crystal; symmetry; system; theory; remark; calculated smallest direct gap [eV]; experiment
Ga₂InYO₆; P-3m1; at the lattice parameters of ScInGa₂O₆; DFT-HSE06; -; 4.301; -
zinc-blende GaN; -; uniaxially strained by +2.4% along [001], zero transverse strain; DFT-HSE06; -; 2.571; unstrained GaN (zincblende, F-43m): band gap = 3.3 eV (0 K)
Hf₂Y₂O₅Se₂; I4/mmm; at a pressure of 4 GPa; DFT-HSE06; -; 2.939; -
SnBi₂CaO₆; R-3; +0.75% equibiaxial strain in (0001); SCAN; -; 3.074; -
rock-salt RbBr; Fm-3m; -; HSE06@PBE; -; 5.468; band gap = 7.2 eV
Y₂La₄O₉; C2/m; -2.25% (001) biaxial strain, out-of-plane dimension fixed; DFT-PBE; -; 3.986; -
α-Mg3Bi2; P-3m1; -; r2SCANh; -; 0.736; -
zinc-blende GaAs; -; -; DFT-PBE; doubtful: the gap is so narrow that the bands may be crossed or inverted; 0.103; band gap = 1.42 eV (zincblende, 300 K, spectroscopic ellipsometry)
WTiO₅; I4mm; -; GLLB-SC; -; 2.354; -
SnHfSr₂O₆; P4/mmm; at a pressure of 6 GPa; DFT-PBE; -; 4.180; -
SnGe₃Se₂S₂; Pm; -; HSE06@PBE; -; 1.555; -
NaLaZr2O6; P4/mmm; -; DFT-PBEsol; -; 3.279; -
Ca₃PCl₃; Pm-3m; strained +1.2% in shear between [110] and [001]; GW (G0W0@PBE); -; 3.407; -
Li2AsTaO6; R3; -; DFT (LDA); -; 3.031; -
GaInO₃; R32; -1.5% equibiaxial strain in (10-10); HSE06@PBE; -; 3.137; unstrained GaInO3 (β-Ga2O3 type, C2/m): band gap = 3.3 eV (approximate)
Al₃P₂As; Pmm2; strained +1.2% in shear between [001] and [100]; HSE06@PBE; -; 2.127; -